Experimentally, SnMgN2 (alloy, Fm-3m) has a band gap of 2.3 eV. At the HSE06 level, SnMgN2 in P3m1 shows a theoretical E_gap of 0.73 eV.
According to PBEsol+D3, an isolated sheet of Bi2Sb2SeTe5 in C2/m (3-layer) has a valence band maximum below the vacuum level of 4.97 eV.
According to rev-vdW-DF2, a bismuth substitutional on tellurium (BiTe) in MoWS2Te2 in P-6m2 (1 in every 8 substituted) has a substitution energy E_sub of 1.05 eV.
Experiment gives SnO (P4/nmm) a volume of 18.13 Å³/atom (296 K, diffraction). According to r²SCAN+D3(BJ), α-SnO in P4/nmm has a volume per atom of 17.2 Å³/atom.
According to PBEsol, the (010) surface plane of ZnCd2S2Se in Imm2 (12.2 Å slab) has a conduction band minimum below the vacuum level of 4.32 eV.
At the HSE03 level, the (0001) surface plane of Mg2YbSb2 in P-3m1 (22.2 Å slab) (remark: 4f levels left out) shows a theoretical minimum direct band gap of 2.216 eV.
According to HSE03, a slab model of the (001) surface of ScN (≈14-Å-thick layer) has a theoretical minimum direct band gap of 0.771 eV.
At the PBEsol level, the (110) surface plane of NbTaP2 in Pmm2 (3.5 Å slab) shows an average nearest-neighbor distance of 2.447 angstrom, a separation of the film's two opposite outermost atomic planes of 2.811 angstrom and a smallest interatomic separation of 2.425 angstrom.
At the LDA level, a bismuth substitutional on tungsten (BiW) (site 2 of 4) in W4S7Te in P3m1 (with 8.33% bismuth) (remark: doubtful) shows a total spin magnetic moment of the cell of 0.198 μB and a largest atomic spin magnetic moment of 0.047 μB.
At the PBEsol level, Ge substituting for Al (site 2 of 4) in GaAl4PSb4 in R3m (1 in 16) shows an a of 4.275 angstrom, a unit cell dimension c of 51.95 angstrom, a ⟨dNN⟩ (dopant site, 4-fold coordination) of 2.629 angstrom and an atomic volume change ΔΩ/Ω0 of 0.389 %.
According to PBE, the (10-10) surface plane of TiTa2C3 in P-3m1 (8.2 Å slab) has a surface formation energy of 3.72 J m⁻².
At the PBE level, a bismuth substitutional on germanium (BiGe) in GeS in R3m (-3% (0001) epitaxial strain, dopant fraction 1/16) shows an a of 3.684 angstrom, a unit cell dimension c of 10.90 angstrom, a ⟨dNN⟩ (dopant site, 3-fold coordination) of 2.792 angstrom and an atomic volume change ΔΩ/Ω0 of 2.680 %.
Experiment gives Ca (Fm-3m) a work function of 2.76 eV (mean of literature values). At the r2SCAN level, the (110) surface plane of fcc Ca in Fm-3m (17.4 Å slab) shows a vacuum work function of 2.87 eV.
At the MACE-MPA-0 (machine-learned potential) level, the (100) surface of CaMnSi in P4/nmm (5.9 Å film) shows a surface formation energy of 1.10 J m⁻².
According to PBEsol, VLi3S4 in P-43m has a conduction-band effective mass of 2.17 m_e.
At the RPBE level, the (110) surface plane of SnPd2Li in Fm-3m (4.5 Å slab) shows a vacuum work function of 3.94 eV.
According to PBEsol, an isolated sheet of TiWTeSe3 has an average nearest-neighbor distance of 2.560 angstrom, a vertical height h between the lowest and highest atoms of 3.513 angstrom, a unit cell dimension b of 5.939 angstrom, an average distance between Te and its 3 nearest neighbours of 2.745 angstrom and an average distance between Se and its 3 nearest neighbours of 2.538 angstrom.
At the PBE level, Al8P3As2Sb3 in P3m1 shows an a of 4.111 angstrom and a unit cell dimension c of 27.13 angstrom.
At the r2SCAN level, SnCo3Mo3GeSi2 in Pm shows a mass per unit volume of 8.137 g/cm³, an average nearest-neighbor distance of 2.338 angstrom, an a of 5.951 angstrom, a unit cell dimension b of 3.507 angstrom, a unit cell dimension c of 6.966 angstrom and an angle β between the conventional lattice vectors a and c of 91.43 deg.
According to PBEsol, the (110) surface plane of Al3Cu in P4/mmm (3.9 Å slab) (remark: doubtful: the k-mesh, or the interpolation on it, may be too coarse) has a density of states N(E) averaged over approximately EF ± 0.2 eV of 0.571 states/eV per atom.
At the HSE06@PBE level, the (11-20) surface plane of HfCaO2F2 in R3m (5.6 Å slab) shows a theoretical E_gap of 6.07 eV.
At the MACE-MPA-0 (machine-learned potential) level, the (100) surface plane of GeSiO4 in P-421m (6.5 Å slab) shows a surface formation energy of 0.96 J m⁻².
At the PBEsol level, a neutral native lithium interstitial (Li_{i}) in LiO in P-62m (36-atom supercell, Li-rich conditions) shows a defect formation enthalpy ΔHf of 0.26 eV.
According to PBEsol, hR3-CaSi2 (remark: doubtful: the average over energy may be far from the value at the Fermi level itself, and can even change the other way) has a density of states N(E) averaged over approximately EF ± 0.4 eV of 0.225 states/eV per atom.